NaCaYTe3 (space group P3m1) was studied in HSE06, where its theoretical Eg^dir equals 2.20 eV and its theoretical band gap including spin-orbit coupling equals 1.34 eV.
Within HSE06, BrF5 (space group Cmc2_1) is found to have a theoretical Eg^dir of 5.40 eV.
AlWO4 (space group P-1) was studied in HSE06, where its theoretical Eg^dir equals 1.94 eV and its theoretical band gap including spin-orbit coupling equals 1.73 eV.
Within HSE06, CsKSe (space group Pnma) is found to have a theoretical Eg^dir of 3.06 eV.
Sc3BSe6 (space group C2/m) was studied in r2SCAN+rVV10, where its theoretical Eg^dir equals 1.35 eV.
Ni(SCN)2 (space group C2/m) was studied in HSE06, where its theoretical Eg^dir equals 3.18 eV.
Within r2SCAN+rVV10, Bi2Sn2O5 (space group P2_1) is found to have a theoretical Eg^dir of 0.28 eV.
MgGeO3 (space group R3c) was studied in HSE06, where its theoretical Eg^dir equals 4.71 eV. Experimentally, MgGeO3 (Pbca) has an optical gap of 5.68 eV (polycrystal, 295 K, diffuse reflectance).
Within r²SCAN, RbBaBi2MnFe3O10 (space group Pmm2) is found to have a theoretical Eg^dir of 0.66 eV.
Sr5P2O2 (space group Pnma) was studied in r²SCAN, where its theoretical Eg^dir equals 1.70 eV.
Cr4SeS5 (space group C2) was studied in HSE06, where its theoretical Eg^dir equals 1.40 eV.
rutile MgF2 (space group P4_2/mnm) was studied in HSE06, where its theoretical Eg^dir equals 9.47 eV. In the lab, MgF2 (P42/mnm) shows a band gap of 12.2 eV.
Within HSE06, YMgCuAs2 (space group P3m1) is found to have a theoretical Eg^dir of 1.84 eV and a theoretical band gap including spin-orbit coupling of 0.72 eV.
Within HSE06, Ba4MnFeNbSbO12 (space group P42mc) is found to have a theoretical Eg^dir of 2.90 eV.
Li2Ba2O3 (space group I4/mmm) was studied in HSE06, where its theoretical Eg^dir equals 3.60 eV and its theoretical band gap including spin-orbit coupling equals 3.35 eV.
HfV2O5 (space group P21/c) was studied in r2SCAN+U+rVV10, where its theoretical Eg^dir equals 0.91 eV.